DFT results

formula  space group  system  experiment  theory  remark  result
KNaSn2Cl6  R3, #146  neutral tin monovacancy (6-fold site), 40-atom cell  -  DFT-HSE06  -  computed gap between the highest occupied and lowest unoccupied levels 1.273 eV
Ba2YInSe5  P2_1, #4  bismuth-on-selenium substitution (next to 1 Y), 1 in 20  -  r²SCAN+D3(BJ)-ATM  -  total magnetic moment per cell 1 μ_B; largest local spin magnetic moment μ_spin 0.406 μ_B
CuNi3Al6  Amm2  -  -  DFT-PBEsol  -  mean density of states in a window of roughly ±0.4 eV centred on EF 0.242 states/eV per atom; highest Γ-point phonon frequency of the simulation cell 382.1 cm^-1
InGa3As2Sb2  C2, #5  aluminum-on-indium substitution, 1 in 4  -  B3LYP  -  computed widest band gap in the vicinity of the Fermi level 0.975 eV; computed gap between the highest occupied and lowest unoccupied levels 0.975 eV
Ca2AuGa  P4/mmm, #123  neutral gold antisite on the calcium site, 32-atom cell  -  DFT-r2SCAN  -  mean density of states in a window of roughly ±0.4 eV centred on EF 0.485 states/eV per atom
AuCu  Pmma, #51  gallium-on-gold substitution, 1 in 16  -  r²SCAN+SOC  -  mean density of states in a window of roughly ±0.4 eV centred on EF 0.288 states/eV per atom
BaYAg2  P4/mmm, #123  -  -  DFT-PBEsol  -  lowest zone-centre optic mode frequency (negative when imaginary) 56.95 cm^-1
Mg3ZrPt2  Pmc2_1, #26  neutral carbon in an interstitial position, 24-atom cell  -  DFT-r2SCAN  -  largest displacement of a host atom 0.240 Å
Li4OBr2(100) slab  I4/mmm, #139  5.8 Å film  -  r²SCAN+D3(BJ)-ATM  -  surface energy 0.54 J/m^2
wurtzite cadmium sulfide  P6_3mc, #186  mercury-on-cadmium substitution, 1 in 18  undoped CdS (hexagonal (wurtzite), P63mc): band gap 2.44 eV (powder, UV-Vis diffuse reflectance)  evGW0@r²SCAN  -  computed widest band gap in the vicinity of the Fermi level 1.965 eV; computed gap between the highest occupied and lowest unoccupied levels 1.965 eV
TeAsCl  P6_3mc, #186  2D form, 3 layers  -  HISS  -  computed E_gap 0.00 eV
NbPtS2TeSe  P1, #1  -  -  GAM  doubtful: it includes the strain energy of another functional's geometry  formation energy referenced to the Cm phases of NbPtS2Se2 and NbPtS2Te2 0.597 meV/atom
MgCd4Se2Te3  Cm  (010) surface, 6.7 Å film  -  DFT-PBEsol  -  computed E_gap 1.65 eV
In7As5Sb2  Cm, #8  neutral fluorine in an interstitial position, 42-atom cell, from the pure elements  -  DFT-r2SCAN  -  energy of formation -2.48 eV
Sc3Zn2In  P4/mmm  (101) surface, 9.5 Å film  -  DFT (LDA)  -  mean density of states in a window of roughly ±0.2 eV centred on EF 1.117 states/eV per atom
Ga4NPAs2(100) slab  I-42m, #121  10.6 Å film  -  DFT-r2SCAN  -  CBM depth below vacuum 4.30 eV
PtNiCu2  I-4m2  Co substituting for Cu (site 1 of 2), 10% Co  -  PBEsol+DMFT  -  largest long-lived d-shell local moment in the paramagnetic state 1.497 μ_B; max. d-shell μ_inst 1.847 μ_B
AgCo2GaF8  Cmmm, #65  neutral hydrogen in an interstitial position, 24-atom cell, from the pure elements  -  DFT-PBEsol  not the ground state  energy of formation -0.26 eV
IrCo2Al3  P4/mmm, #123  indium-on-iridium substitution, 1 in 4  -  BEEF-vdW  -  mean density of states in a window of roughly ±0.4 eV centred on EF 0.421 states/eV per atom; degree of spin polarisation around EF 17.33 %; largest local spin magnetic moment μ_spin 0.524 μ_B
TaIr  Pmma, #51  hafnium-on-tantalum substitution (site 1 of 2), 1 in 12  -  DFT-r2SCAN  -  mean density of states in a window of roughly ±0.4 eV centred on EF 0.741 states/eV per atom
TiNb2Mo3(010) slab  Cmm2, #35  6.8 Å film  -  DFT-PBEsol  -  mean density of states in a window of roughly ±0.2 eV centred on EF 1.302 states/eV per atom
Fr2KAgF6  Fm-3m, #225  -  -  DFT-r2SCAN  doubtful: the average over energy may be far from the value at the Fermi level itself, and can even change the other way  mean density of states in a window of roughly ±0.4 eV centred on EF 0.555 states/eV per atom
MgZr2Sn  I4/mmm, #139  -  -  DFT-PBEsol  -  C13 71.65 GPa; C33 137.4 GPa; C44 81.88 GPa; Poisson's ratio (Hill) 0.272; longitudinal wave velocity of the polycrystalline aggregate 5.039 km s⁻¹; shear sound speed (polycrystalline) 2.821 km s⁻¹
Mg3Rh3Bi  R-3m, #166  germanium-on-bismuth substitution, 1 in 4  -  DFT-r2SCAN  -  substitution energy -1.07 eV
GaBNP  C2/m, #12  -  -  r²SCAN+D3(BJ)-ATM  -  formation energy per atom -0.37 eV/atom
TaNbS5  C2, #5  -  -  PBEsol+DMFT  -  computed E_gap 0.63 eV
La2Cu3Ga6(10-10) slab  P-62m, #189  19.7 Å film  -  DFT-PBEsol  doubtful: the cells may differ in a second way, such as a distortion that only some of them made, so their differences needn't come from the stated change  surface energy 1.23 J/m^2
Zn3Al2Sn3N8  P-4, #81  neutral tin monovacancy (site 2 of 2), 32-atom cell  -  DFT-HSE06  -  computed widest band gap in the vicinity of the Fermi level 0.411 eV; computed gap between the highest occupied and lowest unoccupied levels 0.411 eV; total magnetic moment per cell 4 μ_B; largest local spin magnetic moment μ_spin 0.644 μ_B
Sc4GeO8(100) slab  C2/m, #12  5.0 Å film  -  HSEsol  -  CBM depth below vacuum 2.93 eV
Ti4AlSnC2(11-20) slab  P-6m2, #187  6.2 Å film  -  HSE12s  doubtful: it includes the strain energy of another functional's geometry  surface energy 2.46 J/m^2
ordered In0.2Al0.8Sb(100) slab  I-4m2, #119  6.6 Å film  -  DFT-r2SCAN  -  ionisation energy 5.00 eV
Ag2VAsO6  P-1, #2  germanium-on-arsenic substitution, 1 in 4  -  GAM  -  total magnetic moment per cell 0.972 μ_B; largest local spin magnetic moment μ_spin 0.131 μ_B